Computed values

When Mn₃La₅N₈ in P4/mmm is calculated with r²SCAN, the volume is 15.4 Å³/atom.

When MgAl(PO4)F2 in Pna21 is calculated with r²SCAN, the theoretical band gap is 6.87 eV.

When V2O5 in P321 is calculated with G0W0@r2SCAN, the theoretical least direct gap by G0W0 with spin-orbit coupling is 3.99 eV and the theoretical excess of the least direct gap over the band gap by G0W0 with spin-orbit coupling is 0.01 eV.

We ran r²SCAN on Mn2Ni2SiAs in R3m and found that its magnetic moment is 1.19 μB/atom.

We ran r²SCAN on V3GaC in Cmcm and found that its volume is 12.0 Å³/atom.

We ran r2SCAN+rVV10 on α-gallium germanium telluride and found that its volume is 27.7 Å³/atom.

We ran r2SCAN+rVV10 on LiCdBi in F-43m and found that its formation energy is -0.28 eV/atom.

We ran r²SCAN on Mn₂Si₅N₈ in P2₁ and found that its magnetic moment is 0.00 μB/atom.

When Bi2MgO6 in P42/mnm is calculated with HSE06, the theoretical least direct gap is 1.09 eV. When it is measured, the band gap is 1.66 eV (trirutile, powder, UV-Vis diffuse reflectance).

When CaBa₃GeN₄ in P-1 is calculated with r²SCAN, the formation energy is -0.74 eV/atom.

When SnSr₂C₃ in P-1 is calculated with r2SCAN+rVV10, the magnetic moment is 0.00 μB/atom.

When InW2N5 in Pnnm is calculated with r²SCAN, the density is 7.56 g/cm³, the energy above competing phases is 118 meV/atom and the cohesive energy is 5.54 eV/atom.